Calculations on Na4FeO3 (Cc) (uniaxial [001] strain of +1%) with DFT (PBEsol) yield an electron effective mass of 0.45 m_e. Calculations on a freestanding sheet of Bi2S3 with HSE06 hybrid DFT yield an EA of 5.04 eV. With LDA (VWN), we obtain for Fe7CoNi6 (P4/mmm) a mean density of states in a window of roughly ±0.4 eV centred on EF of 1.101 states/eV per atom, a spin polarisation in the vicinity of the Fermi level of -5.50 % and a highest spin moment of any atom of 2.437 μB. With HSE03, we obtain for a sheet of GaS an E_vac − E_VBM of 6.67 eV. With PET-MAD-S 1.6 (machine-learned potential), we obtain for NiSi (Pmmn) (-2.4% biaxial strain in the (100) plane) a cell volume per atom of 11.3 Å³/atom. Measurements on unstrained NiSi (Pnma) find a volume of 12.10 Å³/atom (diffraction). With DFT (PBE), we obtain for TiBrCl (F-43m) a highest spin moment of any atom of 1.636 μB and a total-energy difference E − E(ordered P4/nmm) of -4.489 meV/atom. With AM05, we obtain for MgZn3Se2Te2 (P3m1) ((0001) plane strained biaxially by +2.4%, remaining dimensions unchanged) a theoretical minimum direct energy gap of 0.734 eV. Calculations on Ta2O5 (Pmmn) with AM05 (remark: doubtful: it includes the strain energy of another functional's geometry) yield a formation energy of -2.87 eV per atom. Experimentally, Ta2O5 (phase not stated) has a formation enthalpy of -2090 kJ/mol (298 K). Calculations on Li2O (Fm-3m) with DFT (PBEsol) (remark: without LO-TO splitting) yield an ω_max(Γ) of 539 1/cm. Measurements on it find a highest zone-centre phonon of 520 cm⁻¹ (antifluorite, powder, Raman spectroscopy). With DFT (PBEsol), we obtain for Ta (Im-3m) a cell volume per atom of 17.7 Å³/atom. Experiment gives it a volume of 18.01 Å³/atom (diffraction). With rev-vdW-DF2, we obtain for WMoSe4 (P-3m1) (at p = 1.5 GPa) a theoretical electronic band gap of 0.73 eV. When Mo0.5W0.5Se2 (monolayer, P63/mmc) is measured, the optical gap is 1.57 eV (monolayer, 300 K, photoluminescence). With DFT (PBEsol), we obtain for HfZr3Nb2N6 (P3m1) (-0.5% equibiaxial strain in (0001)) (remark: doubtful) an E(ε) − E(0) of 0.896 meV/atom.